Computed values

When tetragonal cesium sodium mercury telluride (CsNaHgTe2) in I-4m2, #119 is calculated with GGA-PBEsol, the volume is 34.7 Å³ per atom.

When wurtzite GaAs in P63mc, #186 is calculated with HISS, the volume is 22.4 Å³ per atom. Measurements on GaAs (F-43m) find a volume of 22.59 Å³/atom (diffraction).

When trigonal In4B2P3As3 in P3m1, #156 (P = 4 GPa) is calculated with PET-OMat-S (machine-learned potential), the volume is 21.4 Å³ per atom.

We ran HSE on tetragonal Ca2SrNSb in P4/mmm, #123 and found that its volume is 24.5 Å³ per atom.

When orthorhombic rubidium gold bromide (Rb3AuBr2) in Immm, #71 is calculated with SG4, the volume is 41.7 Å³ per atom.

When tetragonal Rh-Sn compound RhSn2 in I4/mcm, #140 is calculated with SevenNet-0 (machine-learned potential), the volume is 20.4 Å³ per atom. Experimentally, RhSn2 (I4/mcm) has a volume of 19.25 Å³/atom (diffraction).

We ran rev-vdW-DF2 on Cs3AuI2 in I4/mmm and found that its volume is 55.6 Å³ per atom.

When orthorhombic Rb-Ag-Bi compound Rb2AgBi in Cmcm, #63 is calculated with HSE, the volume is 40.6 Å³ per atom.

We ran r2SCAN+rVV10 on trigonal magnesium beryllium zinc selenide (MgBeZnSe3) in P3m1, #156 and found that its volume is 21.8 Å³ per atom.

We ran r²SCAN on orthorhombic magnesium tungsten oxide (MgWO4) in Cmcm, #63 and found that its volume is 13.2 Å³ per atom. When MgWO4 (P2/c) is measured, the volume is 10.98 Å³/atom (diffraction).

We ran HSE on tetragonal barium iridium zinc nitride (Ba2IrZnN) in P4/mmm, #123 and found that its volume is 25.4 Å³ per atom.

When cubic Sc4PN3 in Pm-3m, #221 is calculated with HSE, the volume is 13.3 Å³ per atom.